First-principles data

tetragonal GaSr2SbO6 (space group P4/mbm)
functional: PBEsol
theoretical E_gap: 0.82 eV
experimental value: GaSr2SbO6 (B-site ordered tetragonal double perovskite, I4/m): band gap 3.83 eV (powder, 300 K, diffuse reflectance)

orthorhombic CuCsO2 (space group Cmcm)
functional: PBE+D3
remark: doubtful
hole effective mass (harmonic mean over directions): 3.628 m_e

trigonal AlBaSiH (space group P3m1), under biaxial strain of +1% in the (0001) plane
functional: PET-MAD-S 1.6 (machine-learned potential)
ΔE vs. the undeformed cell: 1.604 meV/atom
avg. in-plane stress (+ = tension): 1.204 GPa

TiSiO4 (space group C2), +1% biaxial strain in the (100) plane
functional: PBE
hole effective mass (harmonic mean over directions): 1.596 m_e

monoclinic WSe3 (space group P2_1/c)
functional: HSE06@PBE
remark: doubtful: the k-mesh, or the interpolation on it, may be too coarse
theoretical E_gap: 0.86 eV

cubic Ti4CN3 (space group Pm-3m), at 5 GPa
functional: PBEsol
unit cell dimension a: 4.202 Å
density: 5.496 g cm⁻³
average nearest-neighbor distance: 2.101 Å
distance from carbon to the closest atom in its first coordination shell: 2.101 Å
longest C–neighbour distance in the first coordination sphere: 2.101 Å
(V − V0)/V0: -1.631 %

monoclinic VTaO5 (space group Pm)
functional: PBE
theoretical E_gap: 0.59 eV

trigonal Pb7SiC8 (space group P3m1)
functional: WC
theoretical E_gap: 0.00 eV

rhombohedral Mg2AsBr (space group R3m)
functional: PBE+D3(BJ)
lowest optical phonon frequency at Γ (imaginary shown as negative): 47.01 cm-1

trigonal AlIn2P3 (space group P3m1), +2% biaxial strain in (11-20), no Poisson relaxation
functional: GFN1-xTB (tight binding)
ΔE vs. the undeformed cell: 9.237 meV/atom
avg. in-plane stress (+ = tension): 2.889 GPa

tetragonal zircon VBiO4 (space group I4_1/amd)
functional: LDA
volume: 14.0 Å3/atom
experimental value: volume 14.63 Å³/atom (diffraction)

orthorhombic NiRb2Te2 (space group Immm), -1% [010] uniaxial strain
functional: PBE
lowest optical phonon frequency at Γ (imaginary shown as negative): 41.66 cm-1

rhombohedral MnCoFe2 (space group R-3m)
functional: PBEsol
remark: doubtful
density: 9.123 g cm⁻³
average nearest-neighbor distance: 2.431 Å
unit cell dimension a: 2.436 Å
lattice parameter c: 23.97 Å
Mn-site bond length averaged over the 12 nearest neighbours: 2.433 Å

tetragonal TiCuRbN2 (space group P-4m2), +3% [100] uniaxial strain
functional: HSE06
theoretical E_gap: 1.56 eV

KSc2AgTe4 (space group P2/m)
functional: PET-MAD-S 1.6 (machine-learned potential)
formation energy from the elements: -1.16 eV per atom

monoclinic ScSbSeTe2 (space group P2_1/m), under biaxial strain of -3% in the (001) plane
functional: r2SCAN+D3(BJ)
unit cell dimension a: 7.163 Å
unit-cell edge length b: 3.929 Å
lattice parameter c: 10.70 Å
density: 5.697 g cm⁻³
average nearest-neighbor distance: 2.756 Å
distance from scandium to the closest atom in its first coordination shell: 2.667 Å

tetragonal Ga4Fe9LaC (space group I4/mcm)
functional: PBE
unit cell dimension a: 8.354 Å
lattice parameter c: 11.63 Å

trigonal PtK2C2 (space group P-3m1)
functional: LDA
volume: 22.1 Å3/atom

rhombohedral VNb3TaN5 (space group R3m), at 8 GPa
functional: optB88-vdW
density of states within about 0.2 eV of the Fermi energy: 0.555 states/eV per atom

monoclinic Ag2As2S3Te3 (space group Cm), under biaxial strain of +0.5% in the (001) plane
functional: PBE
longest Ag–neighbour distance in the first coordination sphere: 3.067 Å
out-of-plane strain normal to (001): -0.370 %

Ga4SbAs3 (space group P-43m), +3% uniaxial strain along [110], other dimensions held
functional: SCAN
theoretical E_gap: 0.00 eV
experimental value: GaAs0.75Sb0.25 (alloy, F-43m): band gap 1.08 eV (film, 300 K, photoemission)

monoclinic ZrCl4 (space group P2/c), -3% [010] uniaxial strain
functional: PBE+D3(BJ)
remark: doubtful
hole effective mass (harmonic mean over directions): 1.745 m_e

rhombohedral FeF3 (space group R-3c)
functional: PBE
remark: not the ground state; doubtful: the gap is so narrow that the bands may be inverted
electron band mass: 1.89 m_e

trigonal AlGa2As3 (space group P3m1)
functional: PBE
remark: without LO-TO splitting
maximum zone-center phonon frequency (no LO-TO splitting): 353 cm-1